Computed values

Calculations on CaMg6VO8 [P4/mmm] with r2SCAN+U (remark: without LO-TO splitting) yield a highest-frequency Γ mode without LO–TO splitting of 641 cm^-1. Calculations on Sr₅NbN₅ [Pbcm] with r2SCAN yield an rms vibrational amplitude of strontium along a single axis at T = 298 K of 0.089 Å, an rms vibrational amplitude of niobium along a single axis at T = 298 K of 0.067 Å and an rms vibrational amplitude of nitrogen along a single axis at T = 298 K of 0.099 Å. Calculations on ZnGa₂Te₃S [P1] (temperature: 300 K) with r2SCAN+rVV10 yield a heat-carrier mean free path (median) of 99 nm, a median group speed of heat-conducting phonon modes of 1.9 km s⁻¹ and a median phonon lifetime (heat-carrying modes) of 45 ps. With r2SCAN+rVV10, we obtain for YBiTe₃ [P2₁/m] (temperature: 600 K) a phonon thermal conductivity along the a axis of 0.54 W m-1 K-1, a b-axis lattice thermal conductivity of 1.0 W m-1 K-1 and a LTC along the c-axis of 0.58 W m-1 K-1. Calculations on osmium ditelluride [Pnnm] with r2SCAN yield a ν of the strongest IR band of 208 cm^-1, an intensity of the strongest infrared line of 255 km/mol, a total intensity of the IR-active modes of 923 km/mol and a highest polar longitudinal optical phonon frequency of 237 cm^-1. With r2SCAN, we obtain for Pb5ZrTi4O15 [Cmm2] a static dielectric constant κ of 58.3. Experiment gives PbZr0.2Ti0.8O3 (alloy, P4mm) a static permittivity of 75 (film, 100 nm, 293 K, out-of-plane capacitance at 10 kHz). Calculations on Sr₂Cu₂HfS₅ [C2/m] (temperature: 300 K) with r2SCAN yield a median group speed of heat-carrying modes in the direction of poorest heat conduction of 1.6 km s⁻¹ and a median lifetime of heat-carrying phonons along the direction of lowest thermal conductivity of 11 ps. Calculations on TlAgS [Pnma] with r2SCAN with spin–orbit coupling (remark: The undoped crystal's own electrons and holes change the coefficient by 10 μV/K or more up to 10¹⁸ per cm³ at 600 K and up to 10¹⁹ at 900 K, and the second set's often at heavier doping and lower temperature too. Those values, of which some even have their sign reversed, hang on the gap, and on giving electrons and holes the same relaxation time. r2SCAN usually makes a gap too narrow. HSE06 gives these bands a gap of 0.98 eV) yield a ratio of a-axis electrical conductivity to relaxation time at 300 K without doping of 1.3e-05 ×10¹⁸ per Ω m s, a ratio of a-axis electrical conductivity to relaxation time at 600 K without doping of 0.0085 ×10¹⁸ per Ω m s, a ratio of a-axis electrical conductivity to relaxation time at 900 K without doping of 0.10 ×10¹⁸ per Ω m s, an intrinsic σ/τ along b at 300 K of 7.3e-05 ×10¹⁸ per Ω m s, an intrinsic σ/τ along b at 600 K of 0.042 ×10¹⁸ per Ω m s and an intrinsic σ/τ along b at 900 K of 0.45 ×10¹⁸ per Ω m s. With HSE06 with spin–orbit coupling, we obtain for holes in CaInAlF₆ [P312] a 300 K Seebeck coefficient when doped to 1e+18 carriers per cubic centimeter of 644 μV/K, a 300 K Seebeck coefficient when doped to 1e+19 carriers per cubic centimeter of 446 μV/K, a 300 K Seebeck coefficient when doped to 1e+20 carriers per cubic centimeter of 255 μV/K and a 300 K Seebeck coefficient when doped to 1e+21 carriers per cubic centimeter of 107 μV/K. Calculations on Gd₂V₂O₇ [Fd3̄m] with r2SCAN+U (remark: has imaginary modes) yield a most negative vibrational frequency of the lattice of -324 cm^-1. With r2SCAN with spin–orbit coupling, we obtain for holes in AuSnAs [C2] (remark: The undoped crystal's own electrons and holes change the coefficient by 10 μV/K or more up to 10¹⁹ per cm³ at 300 K, up to 10²⁰ at 600 K and up to 10²⁰ at 900 K, and the second set's often at heavier doping and lower temperature too. Those values, of which some even have their sign reversed, hang on the gap, and on giving electrons and holes the same relaxation time. r2SCAN usually makes a gap too narrow. HSE06 gives these bands a gap of 0.14 eV) a 300 K Seebeck coefficient when doped to 1e+18 carriers per cubic centimeter of -33 μV/K, a 300 K Seebeck coefficient when doped to 1e+19 carriers per cubic centimeter of 130 μV/K, a 300 K Seebeck coefficient when doped to 1e+20 carriers per cubic centimeter of 98 μV/K and a 300 K Seebeck coefficient when doped to 1e+21 carriers per cubic centimeter of 35 μV/K. With r2SCAN, we obtain for GeSi [P6̄m2] (remark: without LO-TO splitting) a highest-frequency Γ mode without LO–TO splitting of 470 cm^-1. As measured, Si0.5Ge0.5 (diamond-type random alloy, Fd-3m) has a highest zone-centre phonon of 490 cm⁻¹ (film, 300 K, Raman scattering). Calculations on L10 iron platinum [P4/mmm] with r2SCAN (remark: without LO-TO splitting) yield a highest-frequency Γ mode without LO–TO splitting of 239 cm^-1. With r2SCAN+rVV10, we obtain for stannous sulfate [P1̄] an average phonon frequency of the Sn atoms of 105 cm^-1, an average phonon frequency of the S atoms of 672 cm^-1 and an average phonon frequency of the O atoms of 486 cm^-1. With r2SCAN, we obtain for epsilon-hafnium dihydride [I4/mmm] an atomic volume of 8.6 Å3/atom. Experiment gives it a volume of 8.77 Å³/atom (diffraction). Calculations on BaSr₂CaTe₄ [P2/m] (temperature: 300 K) with r2SCAN+rVV10 yield an a-axis lattice thermal conductivity of a single 100 nm grain of 2.9 W m-1 K-1, a lattice thermal conductivity along the b axis within a single 100 nm grain of 3.2 W m-1 K-1 and a lattice contribution to the thermal conductivity along c within one grain of size 100 nm of 2.9 W m-1 K-1.